DFT results

β-K2SO4-type Ba2SiO4 by r2SCAN meta-GGA => pressure coefficient of the highest-frequency mode 5.6 cm-1/GPa, Grüneisen parameter γi of the highest-wavenumber mode 0.47, minimum phonon Gruneisen parameter with a low-frequency cutoff of 50 cm-1 0.21, bulk modulus B 79 GPa
AlNb4C3 MAX phase by r2SCAN meta-GGA => pressure coefficient of the highest-frequency mode 3.2 cm-1/GPa, Grüneisen parameter γi of the highest-wavenumber mode 1.07, minimum phonon Gruneisen parameter with a low-frequency cutoff of 50 cm-1 0.9, bulk modulus B 225 GPa
Ba5Sb4 (No. 64) by r2SCAN+rVV10 => pressure coefficient of the highest-frequency mode 4.4 cm-1/GPa, Grüneisen parameter γi of the highest-wavenumber mode 0.90, minimum phonon Gruneisen parameter with a low-frequency cutoff of 50 cm-1 0.2, bulk modulus B 31 GPa
Co2VGa (Fm-3m) by r2SCAN meta-GGA => pressure coefficient of the highest-frequency mode 2.2 cm-1/GPa, Grüneisen parameter γi of the highest-wavenumber mode 1.85, minimum phonon Gruneisen parameter with a low-frequency cutoff of 50 cm-1 1.8, bulk modulus B 211 GPa
SnTa3S6 (P63/mcm) by r2SCAN meta-GGA => pressure coefficient of the highest-frequency mode 2.7 cm-1/GPa, Grüneisen parameter γi of the highest-wavenumber mode 0.48, minimum phonon Gruneisen parameter with a low-frequency cutoff of 50 cm-1 0.2, bulk modulus B 67 GPa
VAs (No. 63) by r2SCAN meta-GGA => pressure coefficient of the highest-frequency mode 3.5 cm-1/GPa, Grüneisen parameter γi of the highest-wavenumber mode 1.09, minimum phonon Gruneisen parameter with a low-frequency cutoff of 50 cm-1 1.09, bulk modulus B 101 GPa
C15b Be5Au by r2SCAN meta-GGA => pressure coefficient of the highest-frequency mode 7.0 cm-1/GPa, Grüneisen parameter γi of the highest-wavenumber mode 1.22, minimum phonon Gruneisen parameter with a low-frequency cutoff of 50 cm-1 1.15, bulk modulus B 144 GPa
rock-salt ScN (Fm-3m) by r2SCAN meta-GGA => pressure coefficient of the highest-frequency mode 4.2 cm-1/GPa, Grüneisen parameter γi of the highest-wavenumber mode 3.02, minimum phonon Gruneisen parameter with a low-frequency cutoff of 50 cm-1 3.02, bulk modulus B 213 GPa; vs lab value: bulk modulus = 221 GPa (powder, synchrotron XRD in a diamond anvil cell to 53.9 GPa)
SrGaAs (Pnma) by r2SCAN+rVV10 => pressure coefficient of the highest-frequency mode 8.2 cm-1/GPa, Grüneisen parameter γi of the highest-wavenumber mode 1.78, minimum phonon Gruneisen parameter with a low-frequency cutoff of 50 cm-1 -3.6, bulk modulus B 47 GPa
Zn4TeSe2S (I-42m) by r2SCAN meta-GGA => pressure coefficient of the highest-frequency mode 8.7 cm-1/GPa, Grüneisen parameter γi of the highest-wavenumber mode 1.89, minimum phonon Gruneisen parameter with a low-frequency cutoff of 50 cm-1 -0.9, bulk modulus B 64 GPa
olivine-type SnMg2S4 by r2SCAN meta-GGA => pressure coefficient of the highest-frequency mode 6.2 cm-1/GPa, Grüneisen parameter γi of the highest-wavenumber mode 0.84, minimum phonon Gruneisen parameter with a low-frequency cutoff of 50 cm-1 -0.6, bulk modulus B 54 GPa
CuBS2 (No. 122) by r2SCAN meta-GGA => pressure coefficient of the highest-frequency mode 6.4 cm-1/GPa, Grüneisen parameter γi of the highest-wavenumber mode 1.20, minimum phonon Gruneisen parameter with a low-frequency cutoff of 50 cm-1 0.66, bulk modulus B 123 GPa